DFT results

Task: estimate the PBE+D3(BJ) result for As_Se in ordered GaTe0.5Se0.5 (P-6m2) (12.5% As doping).
Answer: lattice parameter along the a axis 3.955 Å, c 15.82 Å, mean distance between the dopant and its 3 nearest neighbours 2.471 Å and ΔV_atom/V_atom -1.648 %

Task: estimate the GGA-PBEsol result for the CuAlO2(100) surface (Pna21) (5.2 Å thick layer).
Answer: ⟨d_NN⟩ 1.812 Å, film thickness measured between the outermost atomic centers 3.096 Å and shortest interatomic distance 1.757 Å

Q: What does GGA-PBEsol give for the Fe2CoNi(110) surface (P4/mmm) (6.1 Å thick layer)?
A: The net magnetization is 2.02 Bohr magnetons per atom.

Q: What does MACE-MPA-0 (machine-learned potential) give for InGaAl2P3N (Pm)?
A: The enthalpy of formation is -0.43 eV per atom.

Task: estimate the PET-OMAD-S (machine-learned potential) result for the (110) surface of fluorite CdF2 (Fm-3m) (3.9 Å film).
Answer: surface formation energy 0.50 J/m^2

Task: estimate the r2SCAN meta-GGA result for a (111) film of CeSn3 (about 8 Å thick).
Answer: workfunction 3.94 eV

Task: estimate the WC result for a two-dimensional (2D) nanosheet of AlNbTe4.
Answer: DOS within ~0.4 eV of E_F 0.426 states/eV per atom

Task: estimate the HSE06@PBE result for cubic perovskite RbZnF3 (Pm-3m).
Answer: calculated largest spacing between adjacent energy levels near the Fermi level 6.271 eV and calculated electronic gap between occupied and empty levels 6.271 eV

Task: estimate the GGA-PBEsol result for the NbW2Mo(010) surface (Cmm2) (4.5 Å thick layer).
Answer: DOS within ~0.2 eV of E_F 0.887 states/eV per atom

Task: estimate the GGA-PBEsol result for a two-dimensional (2D) nanosheet of FeNiI2Br2 (remark: doubtful: the cell and its end members may not have kept one structure).
Answer: alloy formation energy referenced to the corresponding NiIBr and FeIBr sheets 6.067 meV atom⁻¹

Q: What does GGA-PBEsol give for MgCdS2 (P3m1)?
A: The calculated E_g^dir is 1.898 eV.

Q: What does GGA-PBE give for a (010)-oriented surface of scotlandite (PbSO3) (5.3 Å thick layer)?
A: The calculated E_g^dir is 3.466 eV.

Q: What does RPBE give for Hg3Al2S6 (R3)?
A: The calculated largest spacing between adjacent energy levels near the Fermi level is 1.476 eV and the calculated electronic gap between occupied and empty levels is 1.476 eV.

Task: estimate the WC result for the Li3Ga2(0001) surface (R-3m) (13.8 Å thick layer).
Answer: DOS within ~0.2 eV of E_F 0.387 states/eV per atom

Q: What does DFT-LDA give for the B19 MoPt(001) surface (9.8 Å thick layer)?
A: The workfunction is 5.43 eV.

Task: estimate the DFT-LDA result for Sb_As^{0} (site 1 of 4) in Ga3As2Sb (Cm) (supercell size: 36 atoms).
Answer: calculated electronic gap between occupied and empty levels 0.021 eV

Q: What does GGA-PBEsol give for LiMg7 (P-6m2)?
A: The lattice parameter along the a axis is 3.168 Å, the c is 20.30 Å, the ρ_calc is 1.666 g/cm3, the ⟨d_NN⟩ is 3.113 Å and the shortest interatomic distance is 3.038 Å.

Q: What does rev-vdW-DF2 give for P_S (site 2 of 3) in WMo2S3Se3 (Cm) (16.7% P doping)?
A: The calculated largest spacing between adjacent energy levels near the Fermi level is 0.518 eV and the calculated electronic gap between occupied and empty levels is 0.000 eV.

Task: estimate the SevenNet-0 (machine-learned potential) result for Y_Ta^{0} (site 2 of 2) in LaYTa2O8 (P2) (pure-element reservoirs, 24-atom supercell).
Answer: defect formation energy 3.95 eV

Task: estimate the PET-MAD-S 1.6 (machine-learned potential) result for ordered Zr0.2Ti0.8N (I4/mmm) (remark: without LO-TO splitting).
Answer: ω_max(Γ) 598 cm-1

Task: estimate the PBE+D3(BJ) result for the half-Heusler MgAgSb(110) surface (9.2 Å thick layer).
Answer: workfunction 4.07 eV

Task: estimate the PBE+D3(BJ) result for PbCdS2 (R-3m).
Answer: calculated E_g^dir 1.150 eV

Experiment gives YCo5 (P6/mmm) an ordered moment of 1.72 μB (for Co, polarized neutron diffraction).
Q: What does revPBE give for CaCu5-type YCo5?
A: The DOS within ~0.4 eV of E_F is 1.382 states/eV per atom, the spin polarization P close to the Fermi level is -69.22 % and the largest atomic spin magnetic moment is 1.550 Bohr magnetons.

Q: What does GGA-PBE give for S_As (site 2 of 5) in ordered Ga0.2Al0.8As (R3m) (on 1 of 15 sublattice sites) (remark: doubtful: it includes the strain energy of another functional's geometry)?
A: The ΔE_sub is 0.35 eV.